* Au8 In2 Sb1 (C2/m): DFT-r2SCAN lattice parameter b 13.06 Å, c 5.549 Å, density ρ 14.51 g/cm3, average nearest-neighbor distance 2.814 Å, conventional unit-cell parameter β 131.4 deg
* Al3 Zr2 (Cmcm): DFT-PBEsol atomic volume 18.3 Å³ per atom
* C6H18BGaO (P21/c), under 2 GPa pressure: HSE06+D3 cell length a 10.63 Å, lattice parameter b 7.274 Å, c 11.69 Å, density ρ 1.536 g/cm3, average nearest-neighbor distance 1.153 Å, minimum first-shell distance around O 1.446 Å; vs measured: C6H18BGaO (P21/c): a = 11.531, b = 7.647, c = 12.552 Å (single crystal, 190 K, single-crystal X-ray diffraction, on the paper's own axes)
* Al2 Pd1 Pt3 Y2 (P3m1): DFT-PBEsol DOS within ~0.2 eV of EF 0.517 states/eV per atom
* BaNb2O6 (Pmma), +2.4% biaxial strain in the (001) plane: PET-OMat-S (machine-learned potential) E_strain 14.01 meV per atom, average in-plane stress (tensile positive) 6.011 GPa
* Ce1 In1 Pt4 (F-43m): DFT-r2SCAN atomic volume 18.4 Å³ per atom
* Ni1 O4 V1 (Imma), ε_biax = +2.4% in the (001) plane, all other strains zero: DFT-PBEsol DOS within ~0.4 eV of EF 0.535 states/eV per atom, spin polarization near EF 10.75 %, maximum site-projected spin moment 0.203 μ_B
* β-germanium monotelluride, under 2 GPa pressure: DFT-r2SCAN cell length a 5.906 Å, density ρ 6.456 g/cm3, average nearest-neighbor distance 2.953 Å, minimum first-shell distance around Ge 2.953 Å, longest Ge bond length in the first coordination shell 2.953 Å, change in cell volume -3.410 %; vs measured: GeTe (Fm-3m) at ambient pressure: a = 6.012 Å (diffraction); GeTe (cubic, Fm-3m) at ambient pressure: density 6.16 g/cm³ (298 K)
* C4H16Cl4FeN2 (P21/c), under 0.5 GPa pressure: HISS theoretical E_gap 5.16 eV
* Cr3 Mo5 (Cmmm): DFT-PBEsol cell length a 6.058 Å, lattice parameter b 8.569 Å, c 4.271 Å, density ρ 9.524 g/cm3, average nearest-neighbor distance 2.601 Å
* AuIn2 (Pnma), -3% biaxial strain in the (001) plane, other dimensions held: OFR2 DOS within ~0.4 eV of EF 0.372 states/eV per atom
* Al4 Cr3 (I4/mmm), (001) in-plane biaxial strain of -0.8%: DFT-PBEsol (001) out-of-plane strain 0.935 %
* Cd1 Pb2 S3 (Immm): DFT-PBEsol ΔEf -0.54 eV/atom
* Mo1 S8 Sn1 Ti2 (Pmm2): rev-vdW-DF2 (remark: doubtful) k at 589 nm 1.732
* Bi (bismuth) (Pnma): DFT-PBEsol DOS within ~0.2 eV of EF 0.447 states/eV per atom, average band velocity magnitude at EF 6.095 10⁵ m/s
* Al1 Mo4 W1 (C2/m), (001) in-plane biaxial strain of -2%: SevenNet-l3i5 (machine-learned potential) E_strain 10.75 meV per atom, average in-plane stress (tensile positive) -5.408 GPa
* Ge2 H8 N2 (P21/c), under 2 GPa pressure: DD-r2SCANH theoretical minimum direct band gap 5.478 eV
* ordered Sn0.5Ge1.5Pb3 (Imm2): DFT-r2SCAN ΔEf 0.20 eV/atom
* AmI3 (P63/m): DFT-r2SCAN (remark: doubtful) elastic tensor component C44 14.66 GPa
* Ru3Co2Si5 (R-3m): DFT-r2SCAN atomic volume 11.8 Å³ per atom
* Fe6 Ga1 Ge2 (P-62m): DFT-HSE06 theoretical E_gap 0.00 eV
* InVO4 (I41/a), +1.5% shear strain between [100] and [001]: DFT-HSE06 theoretical minimum direct band gap 3.349 eV, E_strain 0.216 meV per atom, σ_shear 0.431 GPa
* Ge3 O8 Pb2 (C2/m): DFT-PBEsol conduction-band effective mass 0.50 m₀
* Ag1 Cr1 Ni2 (F222): MACE-MPA-0 (machine-learned potential) G_VRH 53.03 GPa, polycrystalline Young's modulus (Hill) 139.7 GPa, highest phonon frequency at q = 0 for the cell used in the calculation 246.7 cm⁻¹, Poisson's ratio (Voigt–Reuss–Hill average) 0.317, longitudinal wave velocity of the polycrystalline aggregate 4.809 km s⁻¹, S-wave velocity of the polycrystalline material 2.489 km s⁻¹